First-principles data

Na4BaGdSi8 (Ima2) | PBE+U | unit-cell parameter a 10.03 Å | b lattice parameter 16.98 Å | c-axis lattice parameter 7.972 Å
W₂TaSi₆ (C2/m, No. 12) | LAK (remark: doubtful: it includes the strain energy of another functional's geometry) | formation energy from the elements -0.2 eV/atom
TaZn₂ (Fd3̄m, No. 227) | PET-OMat-S (machine-learned potential) | bulk elastic modulus 155 GPa
Sn₂CSiO₈ (C2, No. 5), +3% (100) biaxial strain | mBJ | CBM effective mass 0.85 m_0
WSeS, sheet, +0.75% uniaxial strain along a shortest lattice vector | HSE06@PBE (remark: doubtful) | IP 5.4 eV
Fe₅Pt₂Ni₄Ag (Pmm2, No. 25), [010], [001] shear strain component = +2.25% | LDA (VWN) | net spin moment 1.4 μB/atom
Hf₃Nb₄C₃N₄ (Cm, No. 8) | LDA (remark: doubtful: it includes the strain energy of another functional's geometry) | formation energy from the elements -1.3 eV/atom
TiSe2O6 (P21/c), -1.5% biaxial strain in the (100) plane | r²SCAN+D3(BJ)-ATM | volume per atom 14 Å³/atom [expt.: unstrained TiSe2O6 (P21/c): volume 13.75 Å³/atom (diffraction)]
CoPtSi₂ (P2₁, No. 4) | PBE | formation energy from the elements -0.4 eV/atom
Ga₅AlNSb₅ (Cm, No. 8) | RPBE | DOS within ~0.4 eV of EF 0.187 states/eV per atom
Sn2Al (I4/mmm), -4.5% uniaxial strain along [110] | r²SCAN+rVV10 | DOS within ~0.2 eV of EF 0.477 states/eV per atom
CaBi₂ (Cmcm, No. 63) | BLYP (remark: doubtful) | DOS within ~0.2 eV of EF 0.426 states/eV per atom
sodium niobium oxide (Amm2, No. 38) | AM05 | volume per atom 12 Å³/atom [expt.: NaNbO3 (Pbcm): volume 11.88 Å³/atom (diffraction)]
MnBN2 (P-6m2) | PBE | theoretical Eg 0.0 eV
ZnCTe2 (R3m) | rev-vdW-DF2 | DOS within ~0.2 eV of EF 0.407 states/eV per atom | mean Fermi velocity ⟨vF⟩ 4.716 10⁵ m/s
LiGePO₅ (Pnma, No. 62) | LDA | formation energy from the elements -2.4 eV/atom
beta-tin(IV) nitride | PET-MAD-S 1.6 (machine-learned potential) | Hill-averaged shear modulus GH 33.76 GPa | polycrystalline Young's modulus (Hill) 92.27 GPa | elastic tensor component C11 149.6 GPa | elastic tensor component C12 104.6 GPa | elastic tensor component C13 71.06 GPa | elastic tensor component C33 256.9 GPa [expt.: Sn3N4 (γ, spinel, Fd-3m): shear modulus 64 GPa (nanoindentation)]
Rb₂KNbO₈ (I4̄2m, No. 121) | PBEsol | CBM effective mass 2.27 m_0
TlNaCl₂ (P4/mmm, No. 123) | PBEsol | lowest ω_opt(Γ) (< 0 if imaginary) 36.34 cm⁻¹ | average high-frequency dielectric constant 4.209 | long-wavelength refractive index n∞ averaged over polarisation directions 2.052 | birefringence (ne − no) -0.076
Pb2TeS (P4/mmm) | rev-vdW-DF2 (remark: doubtful: the gap is so narrow that the bands may be crossed or inverted) | theoretical minimum direct energy gap 0.127 eV
PtCd₂ (Fm3̄m, No. 225) | PBEsol | elastic tensor component C44 15.76 GPa
BaAl2 (Fd-3m) | SevenNet-l3i5 (machine-learned potential) | bulk elastic modulus 46 GPa
Si₂GeO₆ (C2, No. 5) | PBE (remark: doubtful) | harmonic average of the effective mass of holes over crystal directions 3.552 m_0
ordered Mg₀.₃₇₅Zn₀.₆₂₅O (Cm, No. 8), uniaxial [100] strain of -1.5%, laterally clamped | PBEsol | harmonic average of the effective mass of holes over crystal directions 0.699 m_0 | total energy per atom referenced to zero strain 1.735 meV per atom | uniaxial stress (tension positive) -2.783 GPa
Ag₃Cu₄Al₃ (P3m1, No. 156) | PET-MAD-S 1.6 (machine-learned potential) | lowest ω_opt(Γ) (< 0 if imaginary) 33.73 cm⁻¹
Ba₂Ge₂O₅S (Pmm2, No. 25) | MACE-MPA-0 (machine-learned potential) (remark: without LO-TO splitting) | maximum zone-center phonon frequency (no LO-TO splitting) 710 cm⁻¹
Pb₂HfTaO₆ (P4/mmm, No. 123) | PBEsol | volume per atom 14 Å³/atom
GeInSbTe₄ (I4̄m2, No. 119) | LDA | formation energy from the elements 0.0 eV/atom
HfSeTe, isolated sheet, +1.2% in-plane biaxial strain | HSE03 | theoretical Eg 0.4 eV
SnSi3O8 (Immm), +3% biaxial strain in the (010) plane, other dimensions held | PBE | total energy per atom referenced to zero strain 30.39 meV per atom | half-trace of the in-plane stress tensor (compression negative) 16.48 GPa
Fe₂Sb (P4/nmm, No. 129), with the lattice vectors of Fe₂As | PBE | DOS within ~0.2 eV of EF 0.901 states/eV per atom | electron spin polarization in an energy window around EF -25.76 % | largest atomic spin magnetic moment 1.676 μB
magnesium metastannate (R3m, No. 160), +1% (0001) biaxial strain | optB88-vdW | volume per atom 14 Å³/atom